First-principles data

Calculations on CuLaF6 (R-3m) with r2SCAN shifted to the HSE06 gap yield a long-wavelength index of refraction of 1.76, an electronic dielectric constant of 3.09, a refractive index at 589 nm of 1.81, an optical anisotropy Δn in the long-wavelength limit of 0.109, a birefringence at 589 nm of 0.132 and a reciprocal dispersive power of 17. With r2SCAN+rVV10 shifted to the HSE06 gap, we obtain for RbBeP (Pnma) a long-wavelength index of refraction of 2.32, an electronic dielectric constant of 5.37, a refractive index at 589 nm of 2.52, an optical anisotropy Δn in the long-wavelength limit of 0.328, a birefringence at 589 nm of 0.481 and a reciprocal dispersive power of 7.4. With r2SCAN+rVV10 shifted to the HSE06 gap, we obtain for In4AtBr3 (Cmmm) a long-wavelength index of refraction of 2.64, an electronic dielectric constant of 6.99, a refractive index at 589 nm of 3.01, an optical anisotropy Δn in the long-wavelength limit of 0.017, a birefringence at 589 nm of 0.036 and a direct absorption edge (α = 1 μm⁻¹) of 1.44 eV. Calculations on CrLiGeTe3 (P21/m) with r2SCAN+rVV10 shifted to the HSE06 gap yield a long-wavelength index of refraction of 3.75, an electronic dielectric constant of 14.1, a refractive index at 589 nm of 4.22, an optical anisotropy Δn in the long-wavelength limit of 0.748, a birefringence at 589 nm of 0.780 and a direct absorption edge (α = 1 μm⁻¹) of 1.17 eV. With r2SCAN+rVV10 shifted to the HSE06 gap, we obtain for Al2Ca3Sb4 (Pnnm) a long-wavelength index of refraction of 3.27, an electronic dielectric constant of 10.7, a refractive index at 589 nm of 4.00, an optical anisotropy Δn in the long-wavelength limit of 0.124, a birefringence at 589 nm of 0.280 and a direct absorption edge (α = 1 μm⁻¹) of 1.27 eV. Calculations on UCd2F8 (I-42m) with r2SCAN+U shifted to the HSE06 gap yield a long-wavelength index of refraction of 1.57, an electronic dielectric constant of 2.47, a refractive index at 589 nm of 1.58, an optical anisotropy Δn in the long-wavelength limit of 0.011, a birefringence at 589 nm of 0.012 and a reciprocal dispersive power of 62. With r2SCAN+rVV10 shifted to the HSE06 gap, we obtain for CsCuBr3 (C2221) a long-wavelength index of refraction of 2.38, an electronic dielectric constant of 5.64, a refractive index at 589 nm of 3.30, an optical anisotropy Δn in the long-wavelength limit of 0.408, a birefringence at 589 nm of 0.379 and a direct absorption edge (α = 1 μm⁻¹) of 1.84 eV. Calculations on Fr2LiCr3F12 (R-3m) with r2SCAN+U shifted to the HSE06 gap yield a long-wavelength index of refraction of 1.55, an electronic dielectric constant of 2.41, a refractive index at 589 nm of 1.57, an optical anisotropy Δn in the long-wavelength limit of 0.039, a birefringence at 589 nm of 0.041 and a reciprocal dispersive power of 64. Calculations on Y2W2O7 (C2/m) with r2SCAN+U shifted to the HSE06 gap yield a long-wavelength index of refraction of 2.35, an electronic dielectric constant of 5.50, a refractive index at 589 nm of 2.19, an optical anisotropy Δn in the long-wavelength limit of 0.059, a birefringence at 589 nm of 0.292 and a direct absorption edge (α = 1 μm⁻¹) of 1.19 eV. Calculations on Na6BaBr8 (Fm-3m) with r2SCAN+rVV10 shifted to the HSE06 gap yield a long-wavelength index of refraction of 1.72, an electronic dielectric constant of 2.94, a refractive index at 589 nm of 1.75, a reciprocal dispersive power of 34, a direct absorption edge (α = 1 μm⁻¹) of 5.34 eV and a computed absorption threshold measured from the band-gap energy of 0.01 eV. With r2SCAN+rVV10 shifted to the HSE06 gap, we obtain for Rb2ErInI6 (R-3) a long-wavelength index of refraction of 2.01, an electronic dielectric constant of 4.06, a refractive index at 589 nm of 2.12, an optical anisotropy Δn in the long-wavelength limit of 0.053, a birefringence at 589 nm of 0.062 and a reciprocal dispersive power of 12. Calculations on NbTeBr3 (P2/c) with r2SCAN+rVV10 shifted to the HSE06 gap yield a long-wavelength index of refraction of 2.60, an electronic dielectric constant of 6.75, a refractive index at 589 nm of 2.87, an optical anisotropy Δn in the long-wavelength limit of 0.253, a birefringence at 589 nm of 0.447 and a direct absorption edge (α = 1 μm⁻¹) of 1.78 eV. With r2SCAN shifted to the HSE06 gap, we obtain for K3LiIrO4 (C2/c) a long-wavelength index of refraction of 1.89, an electronic dielectric constant of 3.58, a refractive index at 589 nm of 1.98, an optical anisotropy Δn in the long-wavelength limit of 0.185, a birefringence at 589 nm of 0.249 and a direct absorption edge (α = 1 μm⁻¹) of 2.63 eV. Calculations on ilmenite-type manganese(II) titanate with r2SCAN+U shifted to the HSE06 gap yield a long-wavelength index of refraction of 2.25, an electronic dielectric constant of 5.05, a refractive index at 589 nm of 2.35, an optical anisotropy Δn in the long-wavelength limit of 0.115, a birefringence at 589 nm of 0.125 and a reciprocal dispersive power of 15. Experimentally, it has a refractive index of 2.48 (at 589 nm, in the basal plane) and a size of the birefringence of 0.27 (pyrophanite, at 589 nm). Calculations on RbBa2IO6 (R-3) with r2SCAN shifted to the HSE06 gap yield a long-wavelength index of refraction of 1.81, an electronic dielectric constant of 3.26, a refractive index at 589 nm of 1.83, an optical anisotropy Δn in the long-wavelength limit of 0.011, a birefringence at 589 nm of 0.012 and a reciprocal dispersive power of 48. With r2SCAN+rVV10 shifted to the HSE06 gap, we obtain for C20H30Se (C2) a long-wavelength index of refraction of 1.70, an electronic dielectric constant of 2.88, a refractive index at 589 nm of 1.72, an optical anisotropy Δn in the long-wavelength limit of 0.121, a birefringence at 589 nm of 0.143 and a reciprocal dispersive power of 35.